Benchmark for C6H2F4 (P21/c)

Volume
- expt.: 11.81 Å³/atom (173 K, diffraction)
- calculated, vdW-DF2: 11.44 Å³/atom
- calculated, vdW-DF3-opt2: 10.8 Å³/atom
- calculated, r2SCAN+rVV10: 10.56 Å³/atom
- calculated, DFT (LDA): 9.781 Å³/atom
- calculated, PET-MAD-S 1.6+D3(BJ) (machine-learned potential): 11.03 Å³/atom
- calculated, r2SCAN+D3(BJ): 10.89 Å³/atom
- calculated, r2SCAN+D4: 10.93 Å³/atom
- calculated, HSE06+D3(BJ): 11.73 Å³/atom
- calculated, rVV10: 10.9 Å³/atom